We ran PW91 on In substituting for Sn in SnSi3C4 in R3m (1 in 4) and found that its calculated largest gap near EF is 0.412 eV and its calculated gap between the highest occupied and lowest unoccupied levels is 0.000 eV. When Se substituting for Cl in K4I3Cl in Pm-3m (1 in 4) is calculated with DFT-PBE, the calculated largest gap near EF is 2.881 eV and the calculated gap between the highest occupied and lowest unoccupied levels is 0.000 eV. We ran HSE06@PBE on N substituting for O (next to 3 Ga) in GaAlO3 in Cm (5.56% N) (remark: doubtful) and found that its calculated largest gap near EF is 3.158 eV. In experiments on GaAlO3 (alloy, R-3c), the band gap is 6.45 eV (film, XPS energy-loss onset). We ran DFT-PBE on a neutral Se antisite on the As site (6-fold site) in a sheet of As2Se3 (calculated in a cell of 30 atoms) and found that its calculated largest gap near EF is 0.434 eV and its calculated gap between the highest occupied and lowest unoccupied levels is 0.000 eV. When the neutral O vacancy (site 3 of 4) in ordered Cd0.25Zn0.75O in No. 156 (calculated in a cell of 32 atoms) is calculated with HSE06@PBE, the calculated largest gap near EF is 1.852 eV and the calculated gap between the highest occupied and lowest unoccupied levels is 1.852 eV. When Cd0.25Zn0.75O (alloy, P63mc) is measured, the band gap is 2.46 eV (film, near-band-edge luminescence). We ran PBE+D3 on the neutral P vacancy (site 1 of 3) in Al2Ga4P3As3 in No. 8 (calculated in a cell of 36 atoms) and found that its calculated largest gap near EF is 0.396 eV and its calculated gap between the highest occupied and lowest unoccupied levels is 0.000 eV. We ran DFT-PBEsol on neutral H at an interstitial site in ZrHfPb2O6 in No. 160 (calculated in a cell of 30 atoms) and found that its calculated largest gap near EF is 0.872 eV and its calculated gap between the highest occupied and lowest unoccupied levels is 0.129 eV. We ran DFT-r2SCAN on the neutral Tl vacancy in a sheet of Tl2O (calculated in a cell of 36 atoms) and found that its calculated largest gap near EF is 1.245 eV and its calculated gap between the highest occupied and lowest unoccupied levels is 0.000 eV. We ran HSE06@PBE on Cl substituting for Br in Na2BrF in No. 123 (sublattice concentration 1/8) and found that its calculated largest gap near EF is 5.900 eV and its calculated gap between the highest occupied and lowest unoccupied levels is 5.900 eV. We ran HSE06@PBE on MgZnTe2 in P3m1 and found that its calculated largest gap near EF is 2.177 eV and its calculated gap between the highest occupied and lowest unoccupied levels is 2.177 eV. We ran DFT-HSE06 on Na substituting for Ag (site 2 of 3) in Cu5Ag3O4 in No. 10 (sublattice concentration 1/6) and found that its calculated largest gap near EF is 1.752 eV and its calculated gap between the highest occupied and lowest unoccupied levels is 1.752 eV. When ordered Si0.125Ge0.875 in No. 215 is calculated with DFT-r2SCAN, the calculated largest gap near EF is 0.360 eV and the calculated gap between the highest occupied and lowest unoccupied levels is 0.360 eV. We ran BLYP+D3(BJ) on CdI2-type MgBr2 in P-3m1 (under -0.5% of biaxial strain in the (0001) plane) and found that its calculated largest gap near EF is 4.821 eV and its calculated gap between the highest occupied and lowest unoccupied levels is 4.821 eV. Experimentally, unstrained MgBr2 (P-3m1) has a band gap of 8.2 eV. We ran DFT (LDA) on Sb substituting for Te in MoSeTe in No. 187 (sublattice concentration 1/8) (remark: doubtful: the moment doesn't fit the electron count, so bands are partly filled on this k-mesh) and found that its calculated largest gap near EF is 0.282 eV and its calculated gap between the highest occupied and lowest unoccupied levels is 0.000 eV. When the neutral Zn vacancy in hetaerolite (Mn2ZnO4) (calculated in a cell of 28 atoms) is calculated with r²SCAN0 (remark: not the ground state; doubtful: the step to a band edge, which was taken from another method's bands, may not hold here), the calculated largest gap near EF is 2.099 eV and the calculated gap between the highest occupied and lowest unoccupied levels is 0.000 eV. Experimentally, Mn2ZnO4 (spinel, I41/amd) has a band gap of 1.7 eV (p-type). We ran DFT-HSE06 on the neutral Te vacancy (site 3 of 4) in ScSb3Se2Te4 in No. 8 (calculated in a cell of 30 atoms) and found that its calculated largest gap near EF is 0.527 eV and its calculated gap between the highest occupied and lowest unoccupied levels is 0.527 eV. We ran DFT-HSE06 on Ga5InP6 in No. 1 and found that its calculated largest gap near EF is 1.908 eV and its calculated gap between the highest occupied and lowest unoccupied levels is 1.908 eV. When layered MnLi2O3 is calculated with r²SCANh, the calculated largest gap near EF is 3.839 eV, the calculated gap between the highest occupied and lowest unoccupied levels is 3.839 eV and the largest on-site spin moment is 2.552 μB. When it is measured, the band gap is 2.17 eV (powder, diffuse reflectance) and the ordered moment is 2.345 μB (for Mn, 6 K, neutron powder diffraction). We ran DFT-PBE on the neutral S vacancy (next to 5 Mg and 1 Zn) in ordered Mg0.8Zn0.2S in No. 12 (calculated in a cell of 30 atoms) and found that its calculated largest gap near EF is 1.792 eV and its calculated gap between the highest occupied and lowest unoccupied levels is 1.792 eV. We ran DFT-HSE06 on P substituting for O (next to 1 Ti) in ordered Hf0.5Ti0.5O2 in No. 11 (sublattice concentration 1/32) and found that its calculated largest gap near EF is 1.864 eV, its calculated gap between the highest occupied and lowest unoccupied levels is 0.356 eV, its net spin magnetization integrated over the cell is 1 μB and its largest on-site spin moment is 0.407 μB. When Hf0.5Ti0.5O2 (orthorhombic, Pbcn) is measured, the optical gap is 3.42 eV (film, annealed, indirect allowed transition, XPS Hf:Ti 0.38:0.62, optical absorption). We ran PBE+D3(BJ) on SnZn2GeO6 in No. 146 and found that its calculated largest gap near EF is 1.176 eV and its calculated gap between the highest occupied and lowest unoccupied levels is 1.176 eV. We ran DFT-PBEsol on a neutral Sb interstitial in K2Sb2HfS6 in No. 147 (calculated in a cell of 33 atoms) and found that its calculated largest gap near EF is 0.652 eV and its calculated gap between the highest occupied and lowest unoccupied levels is 0.000 eV. When a neutral S antisite on the Se site (site 2 of 3) in ordered InSe0.75S0.25 in No. 156 (calculated in a cell of 32 atoms) is calculated with vdW-DF-cx, the calculated largest gap near EF is 0.414 eV and the calculated gap between the highest occupied and lowest unoccupied levels is 0.414 eV. When YLaH6O6 in No. 174 is calculated with DFT-PBEsol, the calculated largest gap near EF is 3.696 eV and the calculated gap between the highest occupied and lowest unoccupied levels is 3.696 eV.